Computed values

## cubic barium chloride in Fm-3m, pressurized to 2 GPa
HSE06 results
calculated band gap: 7.0 eV

## GeSi3 in P3m1, ε_biax = +1.6% in the (0001) plane, all other strains zero
HSE06 results
calculated band gap: 1.2 eV

## rock-salt calcium oxide in Fm-3m, pressurized to 4 GPa
r²SCAN results
calculated band gap: 4.2 eV
experiment: CaO (Fm-3m) at ambient pressure: band gap 7.0 eV

## rock-salt scandium monoselenide in Fm-3m, -0.75% uniaxial strain parallel to [110]
PBE results
calculated band gap: 0.0 eV

## rock-salt lithium fluoride, pressurized to 3 GPa
HSE06@PBE results
calculated band gap: 11.7 eV
experiment: LiF (NaCl structure, Fm-3m) at ambient pressure: band gap 13.6 eV

## BAlN2 in R3m
vdW-DF-cx results
calculated band gap: 2.9 eV

## alpha-LiAlO2 in R-3m, at 1.5 GPa
GW (G0W0 from PBE) results
calculated band gap: 9.4 eV

## TiLuN2 in P4/mmm
PBE results
calculated band gap: 0.0 eV

## stishovite (silica), pressurized to 8 GPa
PBEsol results
calculated band gap: 5.8 eV
experiment: SiO2 (P42/mnm) at ambient pressure: optical gap 8.75 eV (single crystal, 290 K, optical absorption threshold)

## Sr4S3O in Pm-3m
LAK results
calculated band gap: 2.6 eV

## rock-salt SrSe in Fm-3m, -1.2% biaxial strain in the (001) plane
mBJ results
calculated band gap: 3.0 eV
experiment: unstrained SrSe (NaCl structure, Fm-3m): band gap 3.81 eV (2 K, indirect, X-Gamma)

## TiAlN2 in P4/nmm
r²SCAN results
calculated band gap: 0.0 eV